We ran PET-OMat-S (machine-learned potential) on trigonal Ni2Pd (space group No. 164) (ε_[0001] = +2%, uniaxial) and found that its cell volume per atom is 12.6 Å³/atom.

When monoclinic RhRu (space group No. 10) is calculated with PET-OMat-S (machine-learned potential), the cell volume per atom is 13.9 Å³/atom.

We ran rev-vdW-DF2 on PbSi5C5Sn (space group P3m1) (at 4 GPa) and found that its cell volume per atom is 13.1 Å³/atom.

In the lab, GaP (F-43m) shows a volume of 20.24 Å³/atom (diffraction). We ran PBE+D4 on GaP (space group P63/mmc) and found that its cell volume per atom is 16.7 Å³/atom.

We ran DFT-PBE on cubic Ga4As3P (space group No. 215) and found that its cell volume per atom is 23.0 Å³/atom.

We ran LAK on cubic InSc3N4 (space group No. 221) and found that its cell volume per atom is 12.0 Å³/atom.

When MgScSe2I (space group I-4m2) (at 3 GPa) is calculated with DFT (LDA), the cell volume per atom is 26.5 Å³/atom.

We ran DFT-PBE on orthorhombic Sc2YN3 (space group No. 63) (ε_[010] = -0.75%, uniaxial) and found that its cell volume per atom is 14.7 Å³/atom.

When trigonal GaSc5N6 (space group No. 164) is calculated with MACE-MPA-0 (machine-learned potential), the cell volume per atom is 11.2 Å³/atom.

We ran AM05 on trigonal ZnBeS2 (space group No. 156) and found that its cell volume per atom is 16.7 Å³/atom.

We ran DFT (LDA) on tetragonal AlGaP2 (space group No. 115) (ε_[100] = -0.75%, uniaxial) and found that its cell volume per atom is 20.0 Å³/atom.

We ran DFT-r2SCAN on tetragonal ZrMgLi2O4 (space group No. 119) (ε_[001] = +1.6%, uniaxial) and found that its cell volume per atom is 10.0 Å³/atom.

Experimentally, GeFe2O4 (Fd-3m) at ambient pressure has a volume of 10.63 Å³/atom (diffraction). We ran MACE-MPA-0 (machine-learned potential) on cubic GeFe2O4 (space group No. 227) (P = 3 GPa) and found that its cell volume per atom is 11.1 Å³/atom.

In experiments on Ni (Fm-3m), the volume is 10.94 Å³/atom (293 K, diffraction). When hexagonal nickel (space group No. 194) is calculated with PET-OMat-S (machine-learned potential), the cell volume per atom is 10.8 Å³/atom.

We ran MACE-MPA-0 (machine-learned potential) on tetragonal HgZnTe2 (space group No. 115) and found that its cell volume per atom is 33.3 Å³/atom.

We ran SevenNet-l3i5+D3(BJ) (machine-learned potential) on tetragonal Ti3SrBa2O9 (space group No. 99) and found that its cell volume per atom is 12.7 Å³/atom.

We ran MACE-MPA-0 (machine-learned potential) on trigonal SnAuAg2 (space group No. 156) ((0001) in-plane biaxial strain of +1%) and found that its cell volume per atom is 20.5 Å³/atom.

When trigonal Zn3HgCd2Te6 (space group No. 156) (P3m1 site ordering, fraction of unlike pairs = 10%) is calculated with MACE-MPA-0 (machine-learned potential), the cell volume per atom is 33.2 Å³/atom.

We ran GFN1-xTB (tight binding) on NbSSe (space group P-6m2) and found that its cell volume per atom is 16.6 Å³/atom.

We ran DFT-r2SCAN on monoclinic Ti3TaSi3Ge (space group No. 6) and found that its cell volume per atom is 15.1 Å³/atom.

When hexagonal MoWS4 (space group No. 187) ((0001) in-plane biaxial strain of +2%) is calculated with SevenNet-l3i5+D3(BJ) (machine-learned potential), the cell volume per atom is 18.0 Å³/atom.

Measurements on TaRb3O8 (I-42m) find a volume of 16.76 Å³/atom (diffraction). We ran PET-MAD-S 1.6 (machine-learned potential) on tetragonal TaRb3O8 (space group No. 121) and found that its cell volume per atom is 16.7 Å³/atom.

When tetragonal Mn2BaSb2 (space group No. 139) (ε_[110] = +2.4%, uniaxial) is calculated with MACE-MPA-0 (machine-learned potential) (remark: not the ground state), the cell volume per atom is 26.4 Å³/atom.

When BaSrTi2O6 (space group P4/mmm) (-2.4% biaxial strain in the (100) plane) is calculated with DFT-PBE, the cell volume per atom is 12.3 Å³/atom.